La2Zr2O7 in No. 227 was studied in SCAN, where its formation enthalpy equals -3.8 eV per atom. When it is measured, the formation enthalpy is -4102 kJ/mol (powder, 298 K, high-temperature oxide melt drop solution calorimetry).

Within LDA, rock-salt BaO (remark: without LO-TO splitting) is found to have a highest-frequency Γ mode without LO–TO splitting of 86 cm⁻¹. Measurements on it find a highest zone-centre phonon of 146 cm⁻¹ (infrared TO mode).

Within HSEsol, rutile GeO2 in P42/mnm is found to have a theoretical direct band gap of 4.04 eV. Experimentally, it has a band gap of 4.6 eV (rutile, single crystal, spectroscopic ellipsometry).

LaCuOS in No. 129 was studied in r²SCAN, where its formation enthalpy equals -2.2 eV per atom.

Within optB88-vdW, Cs2In2(Te4O10)(TeO3)2 in P-1 is found to have a theoretical direct band gap of 2.99 eV.

Within revPBE+D3, Cs2ZnGe3Se8 in No. 19 is found to have a theoretical E_g of 1.3 eV. As measured, it has a band gap of 2.31 eV (orthorhombic).

Within r²SCAN, C15 ZrV2 in No. 227 is found to have a formation enthalpy of 0.1 eV per atom.

KBiSe2 in R-3m was studied in revPBE+D3, where its theoretical direct band gap equals 1.59 eV. As measured, KBiSe2 (alloy, Fm-3m) has a band gap of 0.84 eV (diffuse reflectance).